crystal  space group  case  experimental value  functional  remark  calculated bandgap energy [eV]
aluminum nitride (AlN)  -  -  band gap 6.2 eV (wurtzite, 300 K, direct)  DFT-PBEsol  -  4.18
tetragonal molybdenum vanadium silicide (MoV4Si3)  I4/mcm  -  -  DFT (LDA)  -  0.00
hexagonal tungsten sulfide (WS2)  P63/mmc  ultrathin sheet, 1 layer thick  WS2 (P63/mmc): optical gap 2.01 eV (nanostructure, 1 layer, photoluminescence)  HSE03  -  2.26
tetragonal Ru-Rh-Al compound RuRhAl2 (110)  P4/mmm  thickness t = 8.4 Å  -  BLYP  -  0.00
Ag-Al compound Ag2Al3  -  (001) surface slab, ca. 10 Å thick, in the ordered crystal's own setting, outermost Al sites occupied by Sn  -  DFT-r2SCAN  -  0.00
monoclinic GeNiPtSi (100)  P21  thickness t = 9.7 Å  -  AM05  -  0.00
3C-CGe  -  -  -  GW (G0W0@PBE)  -  2.25
tetragonal LuNbO8Si2  I-4m2  -  -  DFT-PBE  -  2.88
r-BN  R3m  ultrathin sheet, 2-layer slab  BN (R3m): optical gap 6.15 eV (film, 1 layer, 4 K, deep-UV reflectance contrast)  rev-vdW-DF2  -  4.38
rhombohedral Ru-Ti compound RuTi  R-3m  -  RuTi (B2, Pm-3m): band gap 0 eV (a metal, no gap)  DFT-PBE  -  0.00
monoclinic tantalum niobium vanadium phosphide (TaNbV2P4)  Cm  -  -  DFT-PBEsol  -  0.00
CsK3Na4Se4  P-43m  -  -  DFT-HSE06  -  2.66
tetragonal AlAs2Ga2Sb  I-4m2  -  -  DFT-PBEsol  -  0.26
monoclinic Ge9Si2Sn  Cm  -  -  DFT (LDA)  -  0.00
1T-Se2Sn  P-3m1  -  band gap 1.0 eV (CdI2 type (C6), indirect)  r2SCAN+rVV10  -  0.53
chalcopyrite MgN2Si (110)  -  thickness t = 4.9 Å  bulk MgN2Si (wurtzite-type superstructure, orthorhombic, Pna21): band gap 5.6 eV (powder, X-ray absorption and emission spectroscopy)  PBE+D3(BJ)  -  1.99
rhombohedral GaSeTeTl  R3m  ultrathin sheet, 2-layer slab  -  PBE+D3  -  0.00
Pd2SSe2Te  -  ultrathin sheet  -  DFT-HSE06  doubtful: the step to a band edge, which was taken from another method's bands, may not hold here  1.90
delta-GaSe  P63mc  sheet, 1 layer  GaSe (P63mc): band gap 3.5 eV (film, 1 layer, 77 K, scanning tunnelling spectroscopy)  HSE06@PBE  -  2.90
monoclinic Ge2SSe  P21/m  ultrathin sheet, 1 layer thick  bulk Ge2SSe (alloy, Pnma): band gap 1.28 eV (optical absorption)  rVV10  -  1.42
InAlP2  Cm  -  Al0.5In0.5P (alloy, F-43m): smallest direct gap 2.69 eV (film, 5 K)  PBE0  -  2.99
gallium phosphide (GaP)  -  (110) slab, thickness t = 9.6 Å  bulk GaP (zincblende, F-43m): band gap 2.3 eV (300 K)  DFT-PBEsol  -  0.86
indium nitride (InN)  -  (10-10) surface slab, thickness ≈ 12 Å, Ga substituted for the outermost In  -  DFT-PBEsol  -  0.34
rhombohedral Al-Ir compound AlIr (11-20)  R-3m  thickness t = 7.0 Å  -  DFT-r2SCAN  -  0.00